Crystal; Symmetry; Case; Theory; Remark; Result; experiment
Ti2Sn; -; (10-10)-cut slab, about 8 Å thick, with Ga for the outermost Sn; PBEsol+DMFT; -; "largest lasting magnetic moment of any d shell in the paramagnetic regime 0.507 μ_B; largest instantaneous d-shell moment m_inst 1.756 μ_B; effective mass enhancement 1.359"; -
Pt4Cu3Sn; I4/mmm; -; SevenNet-0 (machine-learned potential); -; "c44 61.66 GPa; Poisson's ratio from the Hill-averaged bulk and shear moduli 0.390; longitudinal wave velocity of the polycrystalline aggregate 4.090 km/s; transverse sound velocity v_t of the polycrystalline aggregate 1.739 km/s; Debye temperature from elastic constants 238.0 K"; -
cadmium oxide (CdO); P63mc; neutral H interstitial defect, 32-atom cell, O-rich; PBEsol; -; E_f -0.40 eV; -
In2AlN3 (100) surface; I-4m2; 5.1 Å film; HSE06; -; conduction band minimum below the vacuum level 4.21 eV; -
ordered LaP0.5As0.5 (11-20) surface; R-3m; 8.5 Å film; HSE06; -; calculated E_gap 0.67 eV; -
Hf5Te4Se4; C2/m; -; r²SCAN; -; "mass per unit volume 8.530 g/cm³; avg. NN distance r_NN 2.747 Å; a 12.90 Å; b lattice parameter 7.695 Å; cell length c 9.182 Å; ∠(a, c) of the conventional cell 132.8 deg"; -
Au2AgZn4; R-3m; -; r²SCAN; -; "a 4.382 Å; cell length c 20.92 Å; mass per unit volume 10.93 g/cm³; avg. NN distance r_NN 2.592 Å; min. internuclear distance 2.558 Å"; -
NbAu2; Cmmm; -; PET-OMat-S (machine-learned potential); -; atomic volume 17.5 Å3/atom; NbAu2 (P6/mmm): volume = 16.69 Å³/atom (diffraction)
Ga3N2As; P63mc; Mn substituting for Ga (next to 4 N), 1 in 24; N12; doubtful: the moment doesn't fit the electron count, so bands are partly filled on this k-mesh; "cell spin magnetic moment 4.393 μ_B; max. atomic spin moment m_s 4.149 μ_B"; -
LaRuZn (10-10) surface; P-62m; 6.0 Å film; HSE06; -; DOS near E_F (about ±0.2 eV) 0.410 states/eV per atom; -
Ti3Mo2Cu; P4/mmm; neutral Ti-site vacancy (next to 8 Mo and 6 Ti), 24-atom cell, from the pure elements; PET-OMat-S (machine-learned potential); -; E_f 4.24 eV; -
NbWMo14; P4/mmm; neutral H interstitial defect, 32-atom cell; r²SCAN; -; DOS near E_F (about ±0.4 eV) 0.556 states/eV per atom; -
NbRu2Fe; P4/mmm; neutral Ru-site vacancy, 32-atom cell, from the pure elements; r²SCAN+rVV10; -; E_f 2.13 eV; -
TiFeP; P-62m; (10-10) surface, 20.4 Å film; PET-OMat-S (machine-learned potential); -; surface energy 2.34 J/m²; -
VIr6Rh; P4/mmm; Mn atom occupying an Ir lattice site (next to 8 Ir and 4 Rh), 1 in 24; PET-OMat-S (machine-learned potential); -; substitution energy -0.29 eV; -
Ta5TiC5Si; Cm; -; OFR2; doubtful: it includes the strain energy of another functional's geometry; heat of formation -0.60 eV atom⁻¹; -
Pd2Si; P-62m; Mn substituting for Si (site 1 of 2), 16.7% Mn; optB86b-vdW; -; "DOS near E_F (about ±0.4 eV) 0.347 states/eV per atom; spin polarization ratio near the Fermi energy 8.97 %; cell spin magnetic moment 4.622 μ_B; max. atomic spin moment m_s 3.900 μ_B"; -
TaOsSb; -; (110)-cut slab, about 13 Å thick (on the ordered crystal's own axes); HSE06; -; calculated E_gap 0.29 eV; -
La4SbSe2S; Imma; -; LDA; -; calculated E_gap 0.00 eV; -
K2MnCl4Br2 (101) surface; I4/mmm; 11.3 Å film; PBEsol+DMFT; -; calculated E_gap 1.40 eV; -
Cd6HgTe7; P1; neutral Cd-site vacancy (site 4 of 6), 28-atom cell; r²SCAN; -; "calculated largest E_g near the Fermi energy 0.958 eV; calculated ε(lowest unoccupied) − ε(highest occupied) 0.000 eV"; -
B2 Mo0.5W0.5; -; -; SG4; -; calculated E_gap 0.00 eV; -
bismuth telluride (Bi2Te3); Pnma; atomically thin sheet, 1 layer; r²SCAN+D3(BJ); doubtful; conduction-band effective mass 0.13 m₀; -
Sr2Ag4TeS3; Amm2; -; LDA; -; directionally averaged hole effective mass (harmonic mean) 0.719 m₀; -